DFT results

Crystal	Space group	Case	measured	Functional	Remark	Result
In3BP4	P-43m	-	-	PBEsol+D3(BJ)	-	volume 21 Å³ per atom
Cd₃HgS₄	Pm	at a pressure of 4.5 GPa	-	DFT (PBE)	-	hole mass (harmonic mean over directions) 0.267 m_e
AgAl	Fd-3m	-	AgAl (R-3m): volume = 17.18 Å³/atom (diffraction)	DFT (PBEsol)	-	volume 17 Å³ per atom
Mg₅O₆Zn	C2/m	-	-	DFT (PBE)	-	energy of formation -2.5 eV per atom
LaOs3Si2	P6/mmm	+1% uniaxial strain along [11-20]	-	DFT (PBEsol)	-	uniaxial stress, positive in tension 1.495 GPa
MgO₂Zn	Pmmn	+1% (010) biaxial strain	-	DFT (PBEsol)	without LO-TO splitting	top optical phonon 512 cm⁻¹
tetragonal hafnium oxide	-	-	HfO2 (phase not stated): band gap = 6.0 eV (gate dielectric)	GW (G₀W₀@PBE)	-	theoretical band gap 6.3 eV
Br₄Sb	Cmmm	-	-	PBE+D3(BJ)	-	energy of formation -0.7 eV per atom
LuMg₈Rb₂Sb₈Y	C2/m	+2% equibiaxial strain in (001), other strain components zero	-	r2SCAN0	-	theoretical band gap 1.8 eV
HfN₃NbTa	Imm2	-	-	optB88-vdW	doubtful: it includes the strain energy of another functional's geometry	energy of formation -1.5 eV per atom
WMoSe2Te2	P-6m2	-	-	rVV10	-	lattice constant a 3.468 Å; lattice constant c 13.74 Å; density 8.040 g/cm³; mean distance to the nearest neighbour 2.671 Å; shortest distance from W to its first shell of neighbours 2.599 Å; longest distance from W to its first shell of neighbours 2.599 Å
AsO₃Tl₃	R3m	-	-	r2SCAN meta-GGA	-	energy of formation -1.0 eV per atom
cobalt chloride (CoCl₂)	-	two-dimensional (2D) nanosheet, in-plane εxx = εyy = +1.2%	-	DFT (PBE)	-	ionization potential 6.4 eV
FeB-type TiSi	Pnma	+1% uniaxial strain along [010]	-	DFT (PBEsol)	-	density of states within about 0.2 eV of the Fermi level 0.290 states/eV per atom; energy relative to the unstrained cell 0.944 meV/atom; uniaxial stress, positive in tension 2.197 GPa
IrSi₄Ti₃	Pm	+0.8% (001) biaxial strain	-	DFT (PBEsol)	-	volume 14 Å³ per atom
GeTeZr	P4/nmm	-1.2% axial strain in the [001] direction	-	PBE+D3(BJ)	-	lowest optical phonon at the zone centre (negative if imaginary) 94.74 cm⁻¹
FeNi	P4/mmm	using the FePd cell parameters	unstrained Fe0.5Ni0.5 (alloy, Fm-3m): ordered moment = 2.54 μB (single crystal, for Fe, 300 K, disordered, neutron scattering)	DFT (PBE)	-	density of states within about 0.2 eV of the Fermi level 0.882 states/eV per atom; mean Fermi velocity 3.873 10⁵ m/s; spin polarisation near the Fermi level -61.77 %; largest spin moment on one atom 2.912 μB; Drude plasma energy (mean over directions) 6.136 eV; Drude plasma energy (in the basal plane) 6.178 eV
Ge₂SbTe₅V	P3m1	-	-	rev-vdW-DF2	-	volume 28 Å³ per atom
BN₂Sb	P6̄2m	-	-	r2SCAN+rVV10	-	volume 12 Å³ per atom
Mn2SeTe	P-6m2	-2.4% uniaxial strain along [0001]	-	SevenNet-l3i5 (machine-learned potential)	-	energy relative to the unstrained cell 0.747 meV/atom; uniaxial stress, positive in tension -0.452 GPa
GaInY2N4	P4/mmm	-	-	DFT (PBEsol)	-	density 6.683 g/cm³; mean distance to the nearest neighbour 2.258 Å; lattice constant a 3.333 Å; lattice constant c 9.359 Å; mean distance from the Y site to its 6 nearest neighbours 2.351 Å
LiOsPb2O6	Fm-3m	-	-	MACE-MPA-0 (machine-learned potential)	-	lowest optical phonon at the zone centre (negative if imaginary) -160.8 cm⁻¹
CoTi	Pm3̄m	-3% (001) biaxial strain	-	DFT (PBEsol)	not the ground state; without LO-TO splitting	top optical phonon 238 cm⁻¹
Ba₂BiO₆Sb	P4/mmm	shear strain of +3.6% between the [001] and [110] directions	-	DFT (PBEsol)	-	density of states within about 0.2 eV of the Fermi level 0.149 states/eV per atom; energy relative to the unstrained cell 3.246 meV/atom; shear stress 1.821 GPa
BaCaF₄	R3̄m	+1.5% (112̄0) biaxial strain	-	PBE+D3	-	mean electron mass 0.51 electron masses
Ge₄Mn₈Nd₃	P6₃mc	-	-	DFT (PBE)	-	volume 17 Å³ per atom
geikielite (magnesium titanate)	-	-	-	r2SCAN meta-GGA	doubtful	mean electron mass 3.68 electron masses
Al₅GaN₆	P31m	-	-	r2SCAN meta-GGA	-	bulk modulus 209 GPa
CdMg₂O₄Zn	P4/mmm	+2% equibiaxial strain in (110), other strain components zero	-	DFT (PBEsol)	without LO-TO splitting	top optical phonon 526 cm⁻¹
AlB₂N₃	Fmm2	-	-	optB88-vdW	-	mean electron mass 0.62 electron masses
nickel monosilicide (NiSi)	Pmmn	+1.2% axial strain in the [010] direction	unstrained NiSi (Pnma): volume = 12.10 Å³/atom (diffraction)	DFT (PBE)	-	volume 12 Å³ per atom
cubic perovskite KMnF3	Pm-3m	-	bulk modulus = 63.22 GPa (perovskite, single crystal, 298 K, isothermal, ultrasonic pulse)	DFT (PBEsol)	-	bulk modulus 70 GPa